With r²SCAN, we obtain for Cu2S [Cmcm] a bulk elastic modulus of 58 GPa.

Calculations on PrSiB₃ [No. 65] with PBE yield a bulk elastic modulus of 140 GPa.

With r²SCAN, we obtain for Mo₉H₁₁ [No. 166] a bulk elastic modulus of 258 GPa.

Calculations on ZnCu₃Mg₂ [No. 166] with PBE yield a bulk elastic modulus of 87 GPa.

Calculations on Ag2AuTl2In4 [I4/mmm] with r²SCAN yield a bulk elastic modulus of 52 GPa.

With r²SCAN, we obtain for Na3Ca2Ru2Si2 [I4/mmm] a bulk elastic modulus of 27 GPa.

With PBE, we obtain for Be5Al [F-43m] a bulk elastic modulus of 114 GPa.

With r²SCAN, we obtain for PbCdBa [No. 187] a bulk elastic modulus of 30 GPa.

With r²SCAN, we obtain for W₃NbB₂ [No. 42] a bulk elastic modulus of 314 GPa.

With r²SCAN, we obtain for YLiSe₂ [No. 166] a bulk elastic modulus of 44 GPa.

With r²SCAN, we obtain for VPd3 [Pm-3m] a bulk elastic modulus of 179 GPa. Experiment gives VPd3 (I4/mmm) a bulk modulus of 180.3 GPa (ultrasonic sound velocities at 10 MHz).

Calculations on MoTi₃C₂Se₂ [No. 156] with PBE yield a bulk elastic modulus of 162 GPa.

Calculations on CrFeO₄ [No. 65] with r2SCAN+U yield a bulk elastic modulus of 209 GPa.

Calculations on GaIrLa [No. 62] with r²SCAN yield a bulk elastic modulus of 111 GPa.

Calculations on Al₈Pa [No. 139] with r²SCAN yield a bulk elastic modulus of 91 GPa.

Calculations on Mn₂B [No. 140] (no spin) with PBE yield a bulk elastic modulus of 321 GPa.